Computed values

WMoS₄ (P6̄m2), -2% uniaxial strain along [1-100] by PBE+D3(BJ) (remark: without LO-TO splitting) -> maximum zone-center phonon frequency (no LO-TO splitting) 470 cm^-1
Hg₂Zn₄Se₃Te₃ (P3m1), +2.25% shear strain between [11-20] and [0001] by SevenNet-l3i5 (machine-learned potential) (remark: without LO-TO splitting) -> maximum zone-center phonon frequency (no LO-TO splitting) 192 cm^-1
Cu₂Zn₃O₅ (R3m) by MACE-MPA-0 (machine-learned potential) (remark: without LO-TO splitting) -> maximum zone-center phonon frequency (no LO-TO splitting) 502 cm^-1
SrTiN2 (P4/nmm), at 10 GPa by GGA-PBEsol (remark: without LO-TO splitting) -> maximum zone-center phonon frequency (no LO-TO splitting) 858 cm^-1
PbSnSeTe (R3m), -2.4% biaxial strain in the (0001) plane by LDA (remark: without LO-TO splitting) -> maximum zone-center phonon frequency (no LO-TO splitting) 137 cm^-1
Y2BiO2 (I4/mmm) by PET-OMAD-S (machine-learned potential) (remark: without LO-TO splitting) -> maximum zone-center phonon frequency (no LO-TO splitting) 532 cm^-1
Sn5Ge3C2 (Cm) by PET-MAD-S 1.6 (machine-learned potential) (remark: without LO-TO splitting) -> maximum zone-center phonon frequency (no LO-TO splitting) 567 cm^-1
rock salt cesium fluoride (Fm3̄m) by r²SCAN (remark: without LO-TO splitting) -> maximum zone-center phonon frequency (no LO-TO splitting) 124 cm^-1; vs experiment: CsF (Fm-3m): highest zone-centre phonon 127 cm⁻¹ (film, far-infrared transmission)